First-principles data

With HSE06+D3, we obtain for MgAlSiN3 (P21) a calculated band gap of 5.8 eV.
Experiment gives BaMgF4 (Cmc21) an optical gap of 9.5 eV (absorption onset from transmission and excitation spectra). With HSE06, we obtain for barium magnesium fluoride (Cmcm) a calculated least direct gap of 9.44 eV.
Calculations on InGaAsP (Pmm2) with r²SCAN+rVV10 yield a net moment of 0.0 μB/atom.
Calculations on NaGeTaO5 (C2/c) with r2SCAN yield an energy of formation of -2.5 eV/atom.
Calculations on the (301) surface of BiMg2VO6 (Pnma) with r2SCAN yield an ionization energy of 5.7 eV.
With r2SCAN, we obtain for lanthanum copper oxytelluride (P21/m) (no spin) a volume of 20 Å³/atom.
With r2SCAN, we obtain for orthorhombic lithium magnesium nitride an electronic permittivity by r2SCAN of 4.57.
With r2SCAN, we obtain for Ag2CuTaTe4 (P-42m) a density of 6.51 g/cm³, an energy above competing phases of -6 meV/atom and a cohesive energy of 3.63 eV/atom.
With r2SCAN, we obtain for a (31-1) slab of Hf2ZrN4 (C2/m) a surface energy of 1.4 J/m2.
With r2SCAN, we obtain for a (11-1) slab of Cs3TiTe3 (C2/m) (remark: on (11−1), next to Ti) a barrier to splitting adsorbed H2 in r2SCAN of 0.58 eV, a barrier to splitting gaseous H2 in r2SCAN of 0.509 eV and a transition-state energy for splitting H2 in r2SCAN of 0.51 eV.
Experimentally, Cu3TaSe4 (P-43m) has a band gap of 2.43 eV (powder, optical absorption). With DD-r²SCANH with spin-orbit coupling, we obtain for sulvanite-type Cu3TaSe4 (P-43m) a calculated band gap of 2.6 eV.
Calculations on Hg3Zn2Se4S (Imm2) with r2SCAN yield an electronic permittivity by r2SCAN of 9.81.
With r2SCAN, we obtain for BiCu3Ni4O12 (Im-3) a bulk modulus of 220 GPa.
With r²SCAN+rVV10, we obtain for LuSc2 (Cmcm) a largest atomic moment of 0.46 μB, a magnetisation of 0.29 T, a size of the spin polarisation at Fermi level of 11 % and a lead of parallel spins over the best other order of 11 meV per magnetic atom.
Calculations on Ca2ZrTiSi2O10 (P-1) with HSE06 yield a calculated least direct gap of 5.09 eV.
With r2SCAN, we obtain for Y3GeN (Cmcm) a density of 5.57 g/cm³, an energy above competing phases of 81 meV/atom, a cohesive energy of 5.40 eV/atom and a states at Fermi level of 0.54 per eV per atom.